Calculated properties

## GeSi3 (R3m)
DFT (LDA) results
atomic volume: 20 A^3/atom

## zinc-blende InP (F-43m), +0.5% biaxial strain in the (001) plane
MACE-MPA-0 (machine-learned potential) results
atomic volume: 27 A^3/atom
lab value: unstrained InP (F-43m): volume 25.41 Å³/atom (diffraction)

## GaAl2BP4 (Pm), -2% biaxial strain in the (001) plane
MACE-MPA-0 (machine-learned potential) results
atomic volume: 18 A^3/atom

## tetragonal Ti$_{2}$SrCaO$_{6}$ (P4/mmm)
DFT-PBE results
atomic volume: 12 A^3/atom

## Au4N3Br2Cl (C2), -1.5% uniaxial strain along [100]
DFT-r2SCAN results
atomic volume: 20 A^3/atom

## monoclinic TiZrHf$_{2}$O$_{8}$ (Pm), uniaxial strain ∥ [010]: -0.8%
DFT-PBEsol results
atomic volume: 11 A^3/atom

## rhombohedral BiSbSe$_{3}$ (R3m), -0.5% (0001) biaxial strain
PBE+D3(BJ) results
atomic volume: 27 A^3/atom

## tetragonal ordered Hf$_{0.5}$Ti$_{0.5}$O$_{2}$ (I$\bar{4}$m2), +2.4% (001) biaxial strain
MACE-MPA-0 (machine-learned potential) results
atomic volume: 13 A^3/atom

## MgCdZn4O6 (Cm)
DFT-PBEsol results
atomic volume: 12 A^3/atom

## monoclinic AlGa$_{3}$In$_{4}$N$_{8}$ (Pm)
GFN1-xTB (tight binding) results
atomic volume: 15 A^3/atom

## TiO2-II (Pbcn), -1% uniaxial strain along [001]
Buckingham (force field) results
atomic volume: 10 A^3/atom
lab value: unstrained TiO2 (P42/mnm): volume 10.41 Å³/atom (diffraction)

## monoclinic Sn$_{2}$ZnMgO$_{6}$ (Pm), uniaxial strain ∥ [010]: +1.5%
rigid-ion Morse (force field) results
atomic volume: 12 A^3/atom

## trigonal cadmium tin diphosphide (P3m1), uniaxial strain ∥ [11$\bar{2}$0]: +0.5%
PET-MAD-S 1.6 (machine-learned potential) results
atomic volume: 26 A^3/atom

## orthorhombic ordered Sn$_{0.7}$Si$_{0.3}$ (Imm2), +2% (001) biaxial strain
DFT-PBEsol results
atomic volume: 24 A^3/atom

## trigonal ordered Sn$_{0.25}$Si$_{0.75}$C (P3m1), -1.5% (0001) biaxial strain
LAK results
atomic volume: 12 A^3/atom

## Al3As2PO12 (C2), -0.8% uniaxial strain along [001]
CHGNet 0.3.0 (machine-learned potential) results
atomic volume: 15 A^3/atom

## trigonal CuLi$_{2}$Cl$_{3}$ (P$\bar{3}$m1), under 9 GPa
WC results
atomic volume: 14 A^3/atom

## orthorhombic dinickel silicide, uniaxial strain ∥ [100]: +2%
DFT-PBEsol results
atomic volume: 11 A^3/atom
lab value: unstrained Ni2Si (Pnma): volume 10.92 Å³/atom (diffraction)

## cubic Ga$_{4}$Mn (Im$\bar{3}$m)
DFT-PBE results
atomic volume: 18 A^3/atom

## wurtzite aluminium arsenide (P6$_{3}$mc)
SevenNet-l3i5+D3(BJ) (machine-learned potential) results
atomic volume: 23 A^3/atom
lab value: AlAs (F-43m): volume 22.67 Å³/atom (diffraction)

## trigonal LuYLa$_{2}$O$_{6}$ (P3m1), under 6 GPa
DFT-PBE results
atomic volume: 14 A^3/atom

## cubic Ti$_{3}$PbO$_{4}$H$_{6}$ (Fm$\bar{3}$m), under 12 GPa
DFT-PBEsol results
atomic volume: 9 A^3/atom

## rhombohedral Al$_{2}$YLaO$_{6}$ (R32), -0.5% (0001) biaxial strain
LAK results
atomic volume: 11 A^3/atom

## NbWCr2N2 (P4/nmm), under biaxial strain of +1.5% in the (100) plane
MACE-MPA-0 (machine-learned potential) results
atomic volume: 11 A^3/atom

## monoclinic Ru$_{2}$Pt$_{2}$GeSi$_{3}$ (Pm), +1.5% (001) biaxial strain
DFT-r2SCAN results
atomic volume: 15 A^3/atom

## cubic sodium monosilicide (Pm$\bar{3}$m)
vdW-DF-cx results
atomic volume: 21 A^3/atom
lab value: NaSi (C2/c): volume 24.23 Å³/atom (293 K, diffraction)

## rhombohedral ordered Sn$_{0.5}$Si$_{0.5}$C (R3m)
DFT-r2SCAN results
atomic volume: 14 A^3/atom

## layered TiLiO$_{2}$ (R$\bar{3}$m)
DFT-PBEsol results
atomic volume: 9 A^3/atom

## tetragonal HfZrPb$_{2}$O$_{6}$ (P4mm)
SevenNet-l3i5 (machine-learned potential) results
atomic volume: 15 A^3/atom

## monoclinic ordered Mg$_{0.6}$Zn$_{0.4}$O (C2/m)
PET-OMAD-S (machine-learned potential) results
atomic volume: 10 A^3/atom

## hexagonal W$_{3}$Nb$_{2}$C$_{2}$N$_{3}$ (P$\bar{6}$m2), +1% (0001) biaxial strain
DFT-PBE results
atomic volume: 11 A^3/atom

## TiGaAl2Sb4 (P-4m2)
DFT-PBE results
atomic volume: 31 A^3/atom